First-principles data

* C3Si5 in R3m: HISS+SOC calculated E_gap 0.00 eV
* Sc4PAs3 in Cmmm: PBEsol calculated E_gap 0.00 eV
* NbZrSe4 in P2/m: MS0 calculated E_gap 0.00 eV
* InHg2AgSe4 in I-42m: HSE06 calculated E_gap 0.40 eV
* Rb3Sc3Te4Se2 in C2/m: DD-r²SCANH calculated E_gap 2.20 eV
* TiSc2CaO6 in R-3: HSE06 calculated E_gap 5.31 eV
* Ba2GeSiN4 in I-4: HSE06 calculated E_gap 3.57 eV
* KAlSbH in R3m, +2% biaxial strain in the (0001) plane: vdW-DF3-opt1 calculated E_gap 1.73 eV
* Ba2RuZnO6 in Fm-3m: optB86b-vdW (remark: not the ground state) calculated E_gap 0.00 eV
* Ag2Pd3Mg in P-3m1: HSEsol calculated E_gap 0.00 eV
* CaBa2S3 in P-3m1: GLLB-SC calculated E_gap 4.33 eV
* RhMn2B2 in Cmmm: HSE12s calculated E_gap 0.00 eV
* AlLa in P21/m: HSE06 calculated E_gap 0.00 eV; vs measured: AlLa (Cmcm): band gap 0 eV (a metal, no gap)
* ZnCdMg2Se4 in I-42m: DD-r²SCANH calculated E_gap 3.31 eV
* ScPdNi4 in F-43m, +3% uniaxial strain along [110]: HSE06 calculated E_gap 0.00 eV
* CuGa3As2Te2 in P-4m2, -0.5% biaxial strain in the (110) plane: HSE06 calculated E_gap 0.96 eV
* SrHfP2 in R-3m: LDA calculated E_gap 0.00 eV
* Pb4P2IBr in P2/m: LDA (VWN) calculated E_gap 0.00 eV
* CdBeGe2As4 in I-42m: PBEsol calculated E_gap 0.00 eV
* orthorhombic tridymite (silicon dioxide) in C2221, (100) plane strained biaxially by -1%: HISS calculated E_gap 8.46 eV; vs measured: unstrained SiO2 (phase not stated): band gap 8.8 eV (approximate value)
* Sn2ZrC3 in Imm2: vdW-DF2 calculated E_gap 1.31 eV
* chalcopyrite magnesium germanium arsenide: GLLB-SC calculated E_gap 1.61 eV
* K2NaAgO2 in P-4m2: r²SCAN0 calculated E_gap 2.99 eV
* ScAlWO6 in P312: HISS calculated E_gap 5.06 eV